DFT results

PW91 gives LaAg (space group Pm-3m) a mean atomic volume of 27.3 A^3/atom. Experiment gives it a volume of 26.58 Å³/atom (diffraction).
SevenNet-l3i5 (machine-learned potential) predicts that bismuth arsenide (BiAs) (space group C2/m, no. 12) has a mean atomic volume of 30.3 A^3/atom.
LDA gives CdScInSe4 (space group P222) a mean atomic volume of 27.2 A^3/atom.
PET-OMAD-S+D3(BJ) (machine-learned potential) gives monoclinic gallium monotelluride a mean atomic volume of 27.5 A^3/atom. Experimentally, it has a volume of 29.94 Å³/atom (diffraction).
rev-vdW-DF2 gives SnGeSe2 (space group Pmc21) a mean atomic volume of 25.3 A^3/atom.
MACE-MPA-0+D3(BJ) (machine-learned potential) gives CdInGaO₄ (cadmium indium gallium oxide) (space group Imma, no. 74) a mean atomic volume of 12.9 A^3/atom.
PBE+D3(BJ) gives Li₃GaAl₂O₆ (lithium gallium aluminum oxide) (space group C2/m, no. 12) a mean atomic volume of 8.4 A^3/atom.
rev-vdW-DF2 gives ScGe2SbS5 (space group P3m1) a mean atomic volume of 21.4 A^3/atom.
PBE gives ordered Mg₀.₅Zn₀.₅O (space group Pmc2₁, no. 26) a mean atomic volume of 12.3 A^3/atom.
MACE-MPA-0 (machine-learned potential) predicts that Cu₂LiNaSe₄Ti (space group P-42m, no. 111) has a mean atomic volume of 24.3 A^3/atom.
PET-OMAD-S (machine-learned potential) gives CGe₂Si₂Sn (space group Imm2, no. 44) a mean atomic volume of 19.0 A^3/atom.
LDA gives Cu2O (space group Pn-3m) a mean atomic volume of 12.2 A^3/atom. When it is measured, the volume is 12.97 Å³/atom (diffraction).